MgZnO2 in Pmn2_1, uniaxially strained by -0.8% along [001] | GGA-PBEsol | calculated E_g (direct): 1.791 eV; vs measured: MgZnO2 (alloy, P63mc): band gap = 4.5 eV (film)
tetragonal BiOI in P4/nmm | WC | calculated E_g (direct): 1.765 eV; vs measured: smallest direct gap = 1.94 eV (298 K, optical absorption)
ZrSi5N8 in Pm | HSE06@PBE | calculated E_g (direct): 4.157 eV
WMoSTe3 in P3m1, -2% biaxial strain parallel to (0001) | PBEsol0 | calculated E_g (direct): 1.678 eV
cubic Li3Sb | r²SCAN | calculated E_g (direct): 2.967 eV; vs measured: Li3Sb (Fm-3m): smallest direct gap = 3.1 eV (film, optical)
cubic perovskite YAlO3 | GGA-PBE | calculated E_g (direct): 3.463 eV
InScGaAlS6 in R3 | SCAN | calculated E_g (direct): 2.196 eV
YTaO4 in P-4m2 | GW (G₀W₀@PBE) | calculated E_g (direct): 4.231 eV; vs measured: YTaO4 (C2/c): optical gap = 5.0 eV (single crystal, absorption edge from Tauc plots of polarized transmittance)